Computed values

CoRu (Cmmm), at 6 GPa by DFT-r2SCAN -> density of states within about 0.2 eV of the Fermi level 1.042 states/eV per atom, mean Fermi velocity 4.721 10⁵ m/s, spin polarisation near the Fermi level -19.64 %, largest spin moment on one atom 2.036 μB
ordered TiSi0.5Ge1.5 (P3m1) by DFT-PBEsol -> density of states within about 0.2 eV of the Fermi level 0.468 states/eV per atom
Bi2AlSc (R-3m) by LDA (VWN) -> density of states within about 0.2 eV of the Fermi level 0.567 states/eV per atom, mean Fermi velocity 5.000 10⁵ m/s
HfTiNi2Si4 (Pm), -1% uniaxial strain along [100] by DFT-PBE (remark: doubtful: the k-mesh, or the interpolation on it, may be too coarse) -> density of states within about 0.2 eV of the Fermi level 0.578 states/eV per atom
Al2Co2Ti (I4mm) by DFT-PBEsol -> density of states within about 0.2 eV of the Fermi level 0.723 states/eV per atom
In3Ga (Cmmm), -3% biaxial strain in the (100) plane by DFT-PBEsol -> density of states within about 0.2 eV of the Fermi level 0.427 states/eV per atom, mean in-plane stress, positive in tension -1.773 GPa
CdSe (cadmium selenide) (Cmcm) by DFT (LDA) (remark: doubtful) -> density of states within about 0.2 eV of the Fermi level 0.092 states/eV per atom
SbO2 (antimony tetroxide) (P42/mnm) by DFT-PBE -> density of states within about 0.2 eV of the Fermi level 0.305 states/eV per atom
Os2ZrMgC4 (P4mm), (110) in-plane biaxial strain of +2% by DFT-PBE -> density of states within about 0.2 eV of the Fermi level 0.506 states/eV per atom, energy relative to the unstrained cell 8.110 meV/atom, mean in-plane stress, positive in tension 5.063 GPa
WC-type vanadium nitride, uniaxially strained by +3% along [1-100], zero transverse strain by WC -> density of states within about 0.2 eV of the Fermi level 0.161 states/eV per atom
Nb2HfN3 (I4/mmm), (110) in-plane biaxial strain of +1.5% by WC -> density of states within about 0.2 eV of the Fermi level 0.358 states/eV per atom
BiSn (I-4m2), (100) in-plane biaxial strain of +1.2% by DFT-PBEsol -> density of states within about 0.2 eV of the Fermi level 0.545 states/eV per atom, mean Fermi velocity 11.08 10⁵ m/s, energy relative to the unstrained cell 0.940 meV/atom, mean in-plane stress, positive in tension 0.180 GPa
PdTaGe (P4/nmm) by rSCAN -> density of states within about 0.2 eV of the Fermi level 0.620 states/eV per atom
TlMgCa6 (R-3m), (0001) in-plane biaxial strain of -3% by DFT-r2SCAN -> density of states within about 0.2 eV of the Fermi level 0.709 states/eV per atom, energy relative to the unstrained cell 12.56 meV/atom, mean in-plane stress, positive in tension -1.899 GPa
rock-salt hafnium nitride (Fm-3m) by DFT-r2SCAN -> density of states within about 0.2 eV of the Fermi level 0.295 states/eV per atom, mean Fermi velocity 11.21 10⁵ m/s, shear modulus (Hill average) 168.4 GPa, Young's modulus (Hill average) 423.7 GPa, elastic constant C11 628.9 GPa, elastic constant C12 123.6 GPa [lab value: shear modulus 141 GPa (isotropic average), Young's modulus 420 GPa (ceramic, 298 K, stoichiometric, porosity unknown), C11 679 GPa (rock salt), C12 119 GPa (295 K, neutron scattering)]
ordered GaSb0.75As0.25 (P-43m), [001] axis strained uniaxially by -2% by DFT (LDA) -> density of states within about 0.2 eV of the Fermi level 0.022 states/eV per atom, energy relative to the unstrained cell 2.116 meV/atom, uniaxial stress, positive in tension -1.282 GPa
FeZr6Te2 (P-62m), (0001) in-plane biaxial strain of +1.5% by DFT-PBE -> density of states within about 0.2 eV of the Fermi level 0.744 states/eV per atom, energy relative to the unstrained cell 5.959 meV/atom, mean in-plane stress, positive in tension 3.072 GPa
NiCoSi (F-43m), keeping the PtNiSi lattice by DFT-PBEsol -> density of states within about 0.2 eV of the Fermi level 1.797 states/eV per atom, mean Fermi velocity 1.755 10⁵ m/s, spin polarisation near the Fermi level -71.75 %, largest spin moment on one atom 1.627 μB
Hf2BO (R-3m) by DFT-PBE -> density of states within about 0.2 eV of the Fermi level 0.304 states/eV per atom, mean Fermi velocity 6.547 10⁵ m/s
AuRb2SbI6 (P4/mmm) by PBE+D3(BJ) (remark: doubtful) -> density of states within about 0.2 eV of the Fermi level 0.201 states/eV per atom
InCuCo (P63/mmc) by PW91 -> density of states within about 0.2 eV of the Fermi level 0.609 states/eV per atom, spin polarisation near the Fermi level -35.20 %, largest spin moment on one atom 1.162 μB
VHfN2 (P-6m2) by TPSS -> density of states within about 0.2 eV of the Fermi level 0.469 states/eV per atom, mean Fermi velocity 3.142 10⁵ m/s
SnCu6Sb (Pmm2), [001] axis strained uniaxially by -1.5% by PBE+D3 -> density of states within about 0.2 eV of the Fermi level 0.216 states/eV per atom, uniaxial stress, positive in tension -1.418 GPa
NbHfN2 (C2/m), [100] axis strained uniaxially by +1.2% by DFT-r2SCAN -> density of states within about 0.2 eV of the Fermi level 0.329 states/eV per atom